Task: estimate the optB88-vdW result for the (001) B1 zirconium nitride surface (11.5-Å-thick slab).
Answer: density of electronic states g(E) within roughly 0.2 eV on either side of the Fermi level 0.363 states/eV per atom

Task: estimate the PBEsol result for the (010) titanium monosilicide surface (#65) (12.4-Å-thick slab).
Answer: average nearest-neighbor distance 2.617 Å, slab thickness between the outermost nuclei 10.44 Å and minimum distance between any two atoms 2.616 Å

Q: What does PBE give for Co2MnMoP2 (#31) (remark: doubtful: it includes the strain energy of another functional's geometry)?
A: The heat of formation is -0.61 eV per atom.

Task: estimate the WC result for the (001) orthorhombic palladium monosilicide surface (12.3-Å-thick slab).
Answer: work function φ 4.57 eV

Q: What does PBEsol give for a substitutional Bi impurity at the Te site (next to 3 Ge) in a sheet of GeSb2SeTe3 (substitution level 1/12) (remark: doubtful)?
A: The net magnetic moment of the simulation cell (spin only) is 0.287 μ_B and the maximum local spin moment is 0.023 μ_B.

Q: What does PBEsol give for the (0001) ilmenite zinc metastannate surface (19.1-Å-thick slab)?
A: The CBM depth below vacuum is 5.60 eV.

Q: What does PBEsol give for the (10-10) ordered Hf0.5Ti0.5N surface (#164) (10.5-Å-thick slab)?
A: The average nearest-neighbor distance is 2.131 Å, the slab thickness between the outermost nuclei is 9.135 Å and the minimum distance between any two atoms is 2.052 Å.

Task: estimate the r²SCAN+SOC result for the (10-10) HfN3Ti2 surface (#164) (7.9-Å-thick slab).
Answer: work function φ 4.10 eV

Task: estimate the rVV10 result for a 2D slab of Ge2S5SbSc (#156) (2-layer) (remark: doubtful).
Answer: work function φ 6.68 eV

Q: What does LDA give for ε-FeSi-type nickel monosilicide?
A: The density of electronic states g(E) within roughly 0.2 eV on either side of the Fermi level is 0.334 states/eV per atom.

Task: estimate the PBEsol result for a substitutional Nb impurity at the Zr site (site 2 of 2) in ordered Hf0.25Zr0.75O2 (#25) (substitution level 1/6).
Answer: net magnetic moment of the simulation cell (spin only) 0.999 μ_B and maximum local spin moment 0.716 μ_B

Task: estimate the PBEsol result for LiO4Ti2 (#44).
Answer: average volume per atom 9.8 A^3/atom
Experiment gives LiO4Ti2 (Fd-3m) a volume of 10.55 Å³/atom (diffraction).

Task: estimate the PW91 result for a (10-10) slab of aluminum nitride (slab thickness of about 14 Å).
Answer: CBM depth below vacuum 2.98 eV

Task: estimate the PBEsol result for AlGa2LuO6 (#146) (remark: doubtful).
Answer: Lu–neighbour distance averaged over the 6 closest atoms 2.190 Å

Q: What does r2SCAN give for the (101) cobalt distannide surface (#140) (10.2-Å-thick slab)?
A: The surface energy γ is 0.78 J m-2.

Q: What does PET-OMAD-S (machine-learned potential) give for the (11-20) ordered In0.5Al0.5N surface (#166) (4.6-Å-thick slab)?
A: The surface energy γ is 2.12 J m-2.

Q: What does PBEsol give for ordered In0.2Al0.8As0.6Sb0.4 (#8)?
A: The average volume per atom is 26.5 A^3/atom.

Task: estimate the PBE result for the (11-20) surface of InAlAsSb (R3m) (4.4 Å film).
Answer: CBM depth below vacuum 3.69 eV

Q: What does PBE+D3(BJ) give for Ga2STe2 (#9)?
A: The largest normal-mode wavenumber at the simulation cell's Brillouin-zone center is 315.6 1/cm.

Q: What does PET-OMat-S (machine-learned potential) give for As substituting for S (next to 3 Hf) in HfZrS2Se2 (P3m1) (1 in 8) (remark: doubtful: it includes the strain energy of another functional's geometry)?
A: The substitution energy E_sub is 2.62 eV.

Task: estimate the HSEsol result for ordered SnGe1.5Si0.5N4 (#6).
Answer: calculated widest band gap in the vicinity of the Fermi level 2.496 eV and calculated E_LUMO − E_HOMO 2.496 eV

Q: What does PBEsol give for the (110) CoFe surface (#221) (5.9-Å-thick slab)?
A: The work function φ is 4.99 eV.

Task: estimate the PBE result for a substitutional Ti impurity at the Nb site (site 3 of 3) in CNNbW (#156) (16.7% Ti substitution).
Answer: density of electronic states g(E) within roughly 0.4 eV on either side of the Fermi level 0.424 states/eV per atom, spin polarization near the Fermi level 4.27 %, net magnetic moment of the simulation cell (spin only) 0.601 μ_B and maximum local spin moment 0.366 μ_B

Q: What does r2SCAN give for the (010) Al4TaTi surface (#38) (3.9-Å-thick slab) (remark: doubtful: it includes the strain energy of another functional's geometry)?
A: The surface energy γ is 1.98 J m-2.

Q: What does PBEsol give for the (110) ordered W0.5Mo0.5Si2 surface (#123) (4.5-Å-thick slab)?
A: The average nearest-neighbor distance is 2.520 Å, the slab thickness between the outermost nuclei is 2.610 Å and the minimum distance between any two atoms is 2.501 Å.

Q: What does PBE give for a (001) slab of Cu3Ni2 (approximately 12 Å thick, {110} in cubic notation, with rhodium replacing the outermost copper)?
A: The density of electronic states g(E) within roughly 0.2 eV on either side of the Fermi level is 1.192 states/eV per atom, the spin polarization near the Fermi level is -22.50 % and the maximum local spin moment is 0.533 μ_B.

Q: What does PBE give for the (101) Pb2Rh surface (#140) (8.8-Å-thick slab)?
A: The work function φ is 3.99 eV.

Task: estimate the revPBE+D3(BJ) result for the (10-10) surface of wurtzite CdS (P63mc) (7.1 Å film).
Answer: calculated E_g 1.80 eV
Measurements on bulk CdS (P63mc) find a band gap of 2.5 eV.

Task: estimate the PBEsol result for a substitutional Sn impurity at the In site in corundum-type indium oxide (substitution level 1/12).
Answer: calculated widest band gap in the vicinity of the Fermi level 0.753 eV and calculated E_LUMO − E_HOMO 0.000 eV
Experiment gives undoped In2O3 (corundum (α), R-3c) an optical gap of 3.7 eV.

Q: What does PBE+D3(BJ) give for GaSbSe2Te (#160)?
A: The a-axis lattice constant is 3.967 Å, the c-axis length is 27.83 Å, the density is 6.264 g/cm3, the average nearest-neighbor distance is 2.733 Å and the average layer spacing d_avg is 9.278 Å.

Q: What does PBEsol give for the (0001) ordered Zr0.25Ti0.75 surface (#194) (9.4-Å-thick slab)?
A: The density of electronic states g(E) within roughly 0.2 eV on either side of the Fermi level is 1.605 states/eV per atom.

Task: estimate the PBE result for a neutral In-on-As antisite in InAs (Imm2) (under +2.25% of biaxial strain in the (110) plane, 32-atom cell).
Answer: calculated E_LUMO − E_HOMO 0.000 eV